Simulation summary

At the DFT-r2SCAN level, HNiO2 (space group No. 63) shows a volume of 7.7 Å³ per atom.
In experiments on SiC (P63mc), the bulk modulus is 216.5 GPa (6H, ultrasonic). At the vdW-DF-cx level, moissanite-6H (carborundum) (starting from P63mc structure 2) shows a bulk modulus of 218 GPa.
At the rev-vdW-DF2 level, Ge2As2Te5 (space group No. 164) (at 1.5 GPa) shows a calculated band gap of 0.18 eV.
At the PBE+U level, Ga5Ni12Eu2 (space group No. 166) shows a largest spin moment on one atom of 6.660 μB.
According to DFT-PBE, ordered Hf0.6Zr0.4N (space group No. 166) (under biaxial strain of +2% in the (0001) plane) has a calculated band gap of 0.00 eV.
According to WC, WTaN2 (space group No. 156) (+1% uniaxial strain parallel to [0001]) has a density of states within about 0.2 eV of the Fermi level of 0.785 states/eV per atom and a mean Fermi velocity of 2.631 10⁵ m/s.
At the MACE-MPA-0 (machine-learned potential) level, ordered YTa0.5Nb0.5O4 (space group No. 5) (-1.5% uniaxial strain parallel to [010]) shows an energy relative to the unstrained cell of 1.561 meV/atom and a uniaxial stress, positive in tension of -2.652 GPa.
According to DFT-r2SCAN, vanadium difluoride (space group No. 136) has a calculated band gap of 1.51 eV.
Measurements on unstrained SiO2 (P6222) find a volume of 13.23 Å³/atom (diffraction). According to DFT-PBEsol, SiO2 (space group P6222) (-3.6% uniaxial strain along [1-100]) has a volume of 13.7 Å³ per atom.
According to DFT-r2SCAN, Fe7Co (space group Im-3m) has a lattice constant a of 5.697 Å, a density of 8.079 g/cm³, a mean distance to the nearest neighbour of 2.467 Å, a shortest distance from Fe to its first shell of neighbours of 2.467 Å and a longest distance from Fe to its first shell of neighbours of 2.467 Å.
At the PBE+U level, Cu2SbNi3O8 (space group No. 186) shows a formation energy of -1.25 eV per atom.
According to DFT-PBEsol, ordered Ga2.5Al2.5C3P (space group No. 156) has a calculated band gap of 0.00 eV.